DFT results

[PBE] wurtzite AlAs: mean atomic volume = 23.5 Å³ per atom [experiment: AlAs (F-43m): volume 22.67 Å³/atom (diffraction)]
[LDA] ordered Zn0.25Cd0.75Te (P-43m), -3.6% axial strain along [110] at fixed cross-section: average nearest-neighbor distance = 2.645 Å, smallest first-neighbour distance of zinc = 2.581 Å, maximum first-shell bond length around zinc = 2.596 Å
[rSCAN] Ti3C2 MXene (P63/mmc): mean density of states in a window of roughly ±0.2 eV centred on EF = 0.325 states/eV per atom
[PBEsol] beta′-CuZn: formation energy from the elements = -0.11 eV atom⁻¹ [experiment: formation enthalpy -23 kJ/mol, or -0.12 eV/atom]
[PW91] Ag2S (Cmcm): computed band-gap energy = 1.03 eV [experiment: Ag2S (α): band gap 1.0 eV (approximate)]
[PBE0] KLaZr2O6 (Amm2), at 4 gigapascals: computed band-gap energy = 5.52 eV
[PBE] LuNbN2F2 (P-4m2): computed direct band gap = 1.960 eV
[r²SCAN+D3(BJ)] AsI3 (R-3), at 1.5 gigapascals (remark: doubtful): maximum first-shell bond length around arsenic = 2.930 Å, volume strain εV = -10.59 %
[PBE0@PBE] In2AlGaN4 (P3m1), +1.6% uniaxial strain along [11-20]: computed direct band gap = 2.313 eV
[revPBE] ordered NbMoS2.5Se1.5, freestanding sheet, both in-plane lattice constants changed by +2%: WF = 5.73 eV
[PET-MAD-S 1.6 (machine-learned potential)] TiGe (F-43m), on the lattice of SnGe: C11 = 27.55 GPa, C12 = 32.82 GPa, C44 = -1.57 GPa
[PBE0@PBE] HfZrS4 (I41/a): computed band-gap energy = 2.80 eV